Crystal	Symmetry	observed	Functional	V/N [Å³ per atom]
WCuAl4	Cmme	-	PET-MAD-S 1.6 (machine-learned potential)	16
AgI	F-43m	volume = 34.31 Å³/atom (diffraction)	PBE	37